{"formula": "IrRuY", "sg": "Imma", "case": "(001) in-plane biaxial strain of -3.6%, no out-of-plane cell relaxation", "xc": "DFT (PBEsol)", "remark": "doubtful: the average over energy may be far from the value at the Fermi level itself, and can even change the other way", "density of states N(E) averaged over approximately E_F ± 0.2 eV [states/eV per atom]": 0.888}
{"formula": "beta-SrSi₂", "xc": "LAK", "density of states N(E) averaged over approximately E_F ± 0.2 eV [states/eV per atom]": 0.266}
{"formula": "GaRhZr", "sg": "P6̄m2", "xc": "DFT (PBEsol)", "density of states N(E) averaged over approximately E_F ± 0.2 eV [states/eV per atom]": 0.751, "mean Fermi speed [10⁵ m/s]": 4.418, "polycrystalline shear modulus in the Voigt-Reuss-Hill approximation [GPa]": 49.37, "Hill Young's modulus E_H [GPa]": 134.4, "energy per atom referenced to the P6̄2m structure [meV/atom]": 94.86, "ν_H": 0.361}
{"formula": "Nb₂Zr₂Ge₃", "sg": "C2/m", "xc": "DFT (PBEsol)", "density of states N(E) averaged over approximately E_F ± 0.2 eV [states/eV per atom]": 0.439}
{"formula": "Y₆Mg₂N", "sg": "Fm3̄m", "case": "-1.6% (001) biaxial strain", "xc": "TASK", "density of states N(E) averaged over approximately E_F ± 0.2 eV [states/eV per atom]": 0.537}
{"formula": "NiPd₂IrSi₄", "sg": "Pm", "xc": "DFT-LDA", "density of states N(E) averaged over approximately E_F ± 0.2 eV [states/eV per atom]": 0.239}
{"formula": "W3Si2", "sg": "P4/mbm", "case": "+1% biaxial strain in the (001) plane", "xc": "HISS+SOC", "density of states N(E) averaged over approximately E_F ± 0.2 eV [states/eV per atom]": 0.347, "strain energy per atom [meV/atom]": 3.135, "mean in-plane stress (negative in compression) [GPa]": 3.533}
{"formula": "AlVTi₅C₃", "sg": "R3m", "case": "uniaxial strain ε = +1% along [0001]", "xc": "BEEF-vdW", "density of states N(E) averaged over approximately E_F ± 0.2 eV [states/eV per atom]": 0.607, "spin polarization near E_F [%]": 15.19, "maximum local spin moment [μ_B]": 0.395}
{"formula": "CuNb₇", "sg": "I4/mmm", "case": "applied [001]–[100] shear of +5.4%", "xc": "DFT (PBEsol)", "density of states N(E) averaged over approximately E_F ± 0.2 eV [states/eV per atom]": 1.030, "strain energy per atom [meV/atom]": 7.594, "shear stress σ_s [GPa]": 2.452}
{"formula": "TaHf2S3Se3", "sg": "Cm", "xc": "rev-vdW-DF2", "density of states N(E) averaged over approximately E_F ± 0.2 eV [states/eV per atom]": 0.319}
{"formula": "CoSn", "sg": "Pm-3m", "xc": "DFT-LDA", "density of states N(E) averaged over approximately E_F ± 0.2 eV [states/eV per atom]": 0.978, "mean Fermi speed [10⁵ m/s]": 2.378, "spin polarization near E_F [%]": -63.45, "maximum local spin moment [μ_B]": 0.668}
{"formula": "MnLiTl₂H₆", "sg": "P3̄m1", "case": "at the lattice parameters of Cs₂LiMnH₆", "xc": "MS-B86bl", "density of states N(E) averaged over approximately E_F ± 0.2 eV [states/eV per atom]": 0.165, "spin polarization near E_F [%]": -84.55, "maximum local spin moment [μ_B]": 2.108}
{"formula": "SnTiSSe3", "sg": "Pm", "xc": "BEEF-vdW", "density of states N(E) averaged over approximately E_F ± 0.2 eV [states/eV per atom]": 0.209}
{"formula": "BiEuLi", "sg": "P6₃/mmc", "xc": "DFT (PBEsol)", "density of states N(E) averaged over approximately E_F ± 0.2 eV [states/eV per atom]": 2.198, "spin polarization near E_F [%]": 99.09, "maximum local spin moment [μ_B]": 6.618}
{"formula": "Mo₂V", "sg": "P2₁/m", "xc": "DFT (PBEsol)", "density of states N(E) averaged over approximately E_F ± 0.2 eV [states/eV per atom]": 0.610, "energy per atom referenced to the I4/mmm structure [meV/atom]": 35.39}
{"formula": "TaVNi6", "sg": "Pmm2", "case": "+2.4% biaxial strain in the (010) plane", "xc": "SOGGA", "density of states N(E) averaged over approximately E_F ± 0.2 eV [states/eV per atom]": 0.757, "strain energy per atom [meV/atom]": 17.63, "mean in-plane stress (negative in compression) [GPa]": 10.28}
{"formula": "VFeIrNi", "sg": "Pmmm", "case": "+1% biaxial strain in the (001) plane, other dimensions held", "xc": "HLE17", "remark": "doubtful", "density of states N(E) averaged over approximately E_F ± 0.2 eV [states/eV per atom]": 0.674, "mean Fermi speed [10⁵ m/s]": 3.879, "spin polarization near E_F [%]": -56.94, "maximum local spin moment [μ_B]": 2.894}
{"formula": "Ni₂HfSi₂", "sg": "I4/mmm", "xc": "DFT (PBEsol)", "density of states N(E) averaged over approximately E_F ± 0.2 eV [states/eV per atom]": 0.522}
{"formula": "Ni₂PdPtFe₆", "sg": "P4mm", "case": "-1.5% (001) biaxial strain", "xc": "DFT (PBEsol)", "density of states N(E) averaged over approximately E_F ± 0.2 eV [states/eV per atom]": 0.799, "spin polarization near E_F [%]": -41.68, "maximum local spin moment [μ_B]": 2.810, "mean in-plane stress (negative in compression) [GPa]": -3.216}
{"formula": "Pt₃Co₄Ni₃", "sg": "P3m1", "xc": "vdW-DF2", "density of states N(E) averaged over approximately E_F ± 0.2 eV [states/eV per atom]": 1.374, "spin polarization near E_F [%]": -71.94, "maximum local spin moment [μ_B]": 1.896}
{"formula": "InTa3Bi5", "sg": "P6/mmm", "xc": "rev-vdW-DF2", "density of states N(E) averaged over approximately E_F ± 0.2 eV [states/eV per atom]": 0.539}
{"formula": "In₃Co₂Mn", "sg": "P4/mmm", "xc": "HSEsol", "density of states N(E) averaged over approximately E_F ± 0.2 eV [states/eV per atom]": 0.375, "spin polarization near E_F [%]": -42.95, "maximum local spin moment [μ_B]": 4.337}
{"formula": "SnMn₃", "sg": "Pm3̄m", "xc": "DFT-LDA", "remark": "not the ground state", "density of states N(E) averaged over approximately E_F ± 0.2 eV [states/eV per atom]": 1.181, "mean Fermi speed [10⁵ m/s]": 1.962, "spin polarization near E_F [%]": 54.12, "maximum local spin moment [μ_B]": 1.634, "experimental value": "SnMn3 (P63/mmc): ordered moment 2.54 μB (single crystal, for Mn, single-crystal neutron diffraction at 300 K)"}
{"formula": "CoZr₂Ge₂", "sg": "C2/m", "case": "under 10 GPa", "xc": "r2SCAN meta-GGA", "density of states N(E) averaged over approximately E_F ± 0.2 eV [states/eV per atom]": 0.535}